1. SrIr2P2 (I4/mmm, tetragonal), -1.5% [110] uniaxial strain: DFT (r2SCAN) cell volume per atom 18.6 Å³/atom
2. Zr2Ti4GeAs2 (Amm2, orthorhombic), under 3 GPa: DFT (r2SCAN) cell volume per atom 17.4 Å³/atom
3. Cs2Ag2ZrSe4 (C222, orthorhombic): GAM effective mass of electrons 0.36 m_0
4. Mg3NbAu4 (P4/mmm, tetragonal), +2% equibiaxial strain in (001): PBEsol+DMFT maximum long-time d-shell magnetic moment in the paramagnetic phase 0.260 μB, highest instantaneous on-site magnetic moment of the d electrons 1.822 μB, quasiparticle mass enhancement 1/Z 1.101
5. SbGaF6 (R-3, rhombohedral): SevenNet-l3i5 (machine-learned potential) (remark: without LO-TO splitting) highest optical phonon frequency at Γ 527 1/cm
6. Nb4Mn4Ru4Al3Ga (P-43m, cubic): optB88-vdW (remark: doubtful: it includes the strain energy of another functional's geometry) heat of formation -0.39 eV/atom
7. Nb3Pt (Pm-3n, cubic), constrained to the Hf3Pt lattice: DFT (r2SCAN) calculated bandgap 0.00 eV; vs expt.: unstrained Nb3Pt (A15, Pm-3n): band gap 0 eV (a metal, no gap)
8. Mg3P2O8 (Cmce, orthorhombic), +2% equibiaxial strain in (001): DFT (PBEsol) cell volume per atom 10.1 Å³/atom; vs expt.: unstrained Mg3P2O8 (P21/c): volume 12.24 Å³/atom (296 K, diffraction)
9. MnFeHfGe2 (I-4m2, tetragonal): hybrid DFT (HSE06) calculated bandgap 0.00 eV
10. IrBiS (P2_13, cubic), -1.2% [001] uniaxial strain: r2SCAN+D3(BJ)+SOC (remark: doubtful) directionally averaged hole effective mass (harmonic mean) 0.384 m_0
11. Ba2Cu2BiAs (Pmmn): SOGGA (remark: doubtful: it includes the strain energy of another functional's geometry) energy difference ΔE with respect to the P-6m2 arrangement having 0% dissimilar-atom pairs -19.64 meV/atom
12. vacancy-ordered double perovskite cesium titanium iodide: r2SCAN+D3(BJ)-ATM minimum optical phonon frequency ω_min at the Γ point (imaginary modes negative) 23.50 1/cm, signed birefringence (nε − nω) 0.000
13. Zr2Al2C3 (C2/m, monoclinic): LAK DOS near EF (about ±0.2 eV) 0.284 states/eV per atom
14. RbAg2TlSe2 (P-3m1): DFT (r2SCAN) directionally averaged hole effective mass (harmonic mean) 0.529 m_0, shear modulus (VRH average) 16.24 GPa, VRH Young's modulus 42.13 GPa, c11 75.58 GPa, c12 40.01 GPa
15. K2MnGeF6 (R-3, rhombohedral), -2% equibiaxial strain in (0001): hybrid DFT (HSE06) cell volume per atom 15.6 Å³/atom
16. Sr2TaNO3 (Immm), +1.5% biaxial strain in the (001) plane: hybrid DFT (HSE06) calculated direct band gap 1.797 eV, strain energy 6.152 meV/atom, mean in-plane stress (negative in compression) 4.533 GPa